DFT results

[r2SCAN] ScInGa2N4 in #8: calculated band gap = 1.8 eV
[rSCAN] In2Se5S in #1, -1% uniaxial strain along [001]: calculated band gap = 0.8 eV
[HSE06] Hf2InGa in #38: calculated band gap = 0.0 eV
[HSE06] FeAlH6 in #148 (remark: doubtful): calculated band gap = 2.4 eV
[HSE12s] Ge4SSeTe2 in #160, -1.5% biaxial strain in the (0001) plane: calculated band gap = 0.3 eV
[BEEF-vdW] Ba2TiPdO6 in #225: calculated band gap = 0.5 eV
[LDA] LiCo2P2 in #139: calculated band gap = 0.0 eV
[r2SCAN] antiperovskite Mn4N, +1.5% uniaxial strain along [001], other dimensions held: calculated band gap = 0.0 eV
[HSE06] Ag2ZnGeTe4 in I-42m (remark: doubtful): calculated band gap = 0.4 eV
[r²SCANh] RbNaTiO3 in Cmcm: calculated band gap = 5.0 eV
[evGW0@PBEsol] CaGeS2 in #6: calculated band gap = 1.0 eV
[HISS+SOC] tetragonal perovskite BaTiO3: calculated band gap = 4.0 eV [observed: band gap 3.2 eV]
[HSE06] BeCd2ZnTe4 in #82: calculated band gap = 2.2 eV
[MS0] AgLu2AsSe2 in #119, on the lattice of AgIn2AsSe2: calculated band gap = 1.3 eV
[GAM] BaTaO3 in #65, on the lattice of SrTaO3: calculated band gap = 0.0 eV
[HSE06] HfAgCu4 in #216: calculated band gap = 0.0 eV
[rVV10] As2Se3 in P-3m1, +1.6% biaxial strain in the (0001) plane: calculated band gap = 0.2 eV [observed: unstrained As2Se3 (amorphous): optical gap 1.8 eV (approximate)]
[r²SCANh] TiS2 in #14: calculated band gap = 0.9 eV [observed: TiS2 (1T, P-3m1): band gap 0.17 eV]
[HSE06+D3] SbNS2Cl6 in #71, at 0.5 GPa: calculated band gap = 2.9 eV
[HSEsol] Sc3GaAlN5 in #160, -3% uniaxial strain along [0001]: calculated band gap = 3.6 eV
[HSE06] W2IrNi in #25, -1.5% uniaxial strain along [100]: calculated band gap = 0.0 eV
[AM05] rock-salt BaSe in #225: calculated band gap = 2.3 eV [observed: band gap 3.58 eV]
[HISS+SOC] BeZn4SeTe4 in R3m: calculated band gap = 1.8 eV
[WC] LiSrAs in #129: calculated band gap = 0.8 eV
[PBEsol] BaCaS2 in #166: calculated band gap = 1.9 eV
[r2SCAN] LaYGaSi in #216: calculated band gap = 0.0 eV
[PBEsol] Hg2ZnSe3 in #44: calculated band gap = 0.0 eV
[TPSSh] CaHgF4 in #123: calculated band gap = 3.7 eV
[HSE06] AgGaGeSe4 in I-4, +1.2% uniaxial strain along [100]: calculated band gap = 2.2 eV [observed: unstrained Ag0.5Ga0.5Ge0.5Se2 (alloy, I-42d): band gap 1.86 eV]
[r²SCAN+rVV10] Ra4SbP3H4 in #160: calculated band gap = 1.0 eV
[HSE06] ScPdP in #216: calculated band gap = 0.9 eV
[vdW-DF-cx] Hf4Al2SiGe3 in #8: calculated band gap = 0.0 eV